We ran DFT-HSE06 on Zr3Pb2O8 (C2/m) (in the Ca2Zr3O8 lattice) and found that its calculated minimum direct band gap is 4.092 eV.
We ran DFT (LDA) on Ca4MgTe4S (Immm) and found that its calculated minimum direct band gap is 1.838 eV.
When IrTeBr (P3m1) is calculated with DFT (LDA), the calculated minimum direct band gap is 1.119 eV.
When C2H6O6 (P21/c) is calculated with DD-RSH-CAM, the calculated minimum direct band gap is 8.534 eV.
We ran DFT-r2SCAN on an atomically thin sheet of CdI2 and found that its calculated minimum direct band gap is 3.119 eV.
We ran mBJ on ilmenite-type MgGeO3 (R-3) and found that its calculated minimum direct band gap is 6.253 eV. In experiments on MgGeO3 (Pbca), the optical gap is 5.68 eV (polycrystal, 295 K, diffuse reflectance).
We ran vdW-DF-cx on MgO (R3m) and found that its calculated minimum direct band gap is 3.575 eV. Experiment gives MgO (Fm-3m) a band gap of 7.7 eV (direct, optical).
We ran DFT-HSE06 on Mg2CdZnTe4 (Pm) and found that its calculated minimum direct band gap is 2.151 eV and its hole effective mass (harmonic mean over directions) is 0.339 m₀.
We ran QSGW on TiCdSi2O7 (C2) and found that its calculated minimum direct band gap is 6.481 eV and its median photon energy of the optical transitions is 12.88 eV.
We ran r2SCANh on Al2MgSiO6 (R3) and found that its calculated minimum direct band gap is 7.947 eV.
When Mg2ZrPbO6 (R3) (+1% biaxial strain in the (0001) plane) is calculated with DFT-r2SCAN, the calculated minimum direct band gap is 2.788 eV.
When Mg2C3 (Pnnm) is calculated with DFT-r2SCAN, the calculated minimum direct band gap is 2.984 eV.
When wurtzite MgS (P63mc) is calculated with evGW@r2SCAN, the calculated minimum direct band gap is 6.052 eV.
We ran HISS on C10H12N4O5Te (P1) and found that its calculated minimum direct band gap is 4.213 eV.
We ran GW (G0W0 from PBEsol) on Mg2ZrTiO6 (R3) (+2.4% biaxial strain in the (11-20) plane) and found that its calculated minimum direct band gap is 5.741 eV.
We ran HSE06+D3 on C4H5F3O3 (P-1) (at 3 GPa) and found that its calculated minimum direct band gap is 6.846 eV.
We ran DFT-HSE06 on In3AgAs2Te2 (P-4m2) ([001], [100] shear strain component = +2.25%) (remark: doubtful: the gap is so narrow that the bands may be crossed or inverted) and found that its calculated minimum direct band gap is 0.108 eV.
We ran PBE0 on TiZr3S8 (Cmmm) and found that its calculated minimum direct band gap is 1.719 eV.
We ran WC on InCuMgTe3 (Cm) and found that its calculated minimum direct band gap is 0.461 eV.
We ran DFT (LDA) on C12H8AgN5O3 (C2) and found that its calculated minimum direct band gap is 1.465 eV.
When C5H5Br2N (Pca21) (at 3 GPa) is calculated with DD-RSH-CAM, the calculated minimum direct band gap is 4.681 eV.
We ran DFT-HSE06 on AlIn6AsP2Sb4 (Cm) and found that its calculated minimum direct band gap is 0.485 eV.
When Sn2S3Se (P3m1) ((0001) in-plane biaxial strain of +3%) is calculated with r2SCAN+rVV10, the calculated minimum direct band gap is 1.325 eV.
We ran DFT-PBEsol on C (C2/m) (uniaxial ε_[100] = +1%, ε_⊥ = 0) and found that its calculated minimum direct band gap is 4.693 eV. In the lab, unstrained C (diamond, Fd-3m) shows a smallest direct gap of 7.12 eV (onset of direct absorption, natural diamond, optical absorption).